At the DFT-PBE level, VO2 (I41/amd) shows a formation energy of -2.33 eV per atom. Measurements on VO2 (distorted TiO2 type, P21/c) find a formation enthalpy of -718 kJ/mol. According to MACE-MPA-0 (machine-learned potential), Au9Ag2CuIn3 (P3m1, trigonal) has a volume of 21.0 Å³ per atom. According to r2SCAN+rVV10, PtPb4C4Sn (P3m1, trigonal) has a density of states within about 0.2 eV of the Fermi level of 0.458 states/eV per atom. At the DFT-PBEsol level, HfZrTi2Ge4Si4 (C222) (-0.75% uniaxial strain along [010]) shows a density of states within about 0.4 eV of the Fermi level of 0.345 states/eV per atom, an energy relative to the unstrained cell of 1.041 meV/atom and a uniaxial stress, positive in tension of -2.505 GPa. According to DFT-PBE, gadolinium oxide (P-4m2, tetragonal) (remark: doubtful: it includes the strain energy of another functional's geometry) has an energy relative to the C2/m structure of 177.2 meV/atom. According to DFT-r2SCAN, Ti2IrNiSi2 (P2_1/m, monoclinic) (-1.5% uniaxial strain along [001]) has an energy relative to the unstrained cell of 2.661 meV/atom and a uniaxial stress, positive in tension of -3.862 GPa. At the DFT-PBE level, Ba3Cd2Sb4 (C2/m) (+1% uniaxial strain along [010]) shows a volume of 36.2 Å³ per atom. In the lab, unstrained Ba3Cd2Sb4 (C2/m) shows a volume of 34.31 Å³/atom (120 K, diffraction). According to DFT-PBE, LiAg2Ge (Fm-3m) has a volume of 16.7 Å³ per atom. As measured, it has a volume of 15.82 Å³/atom (diffraction).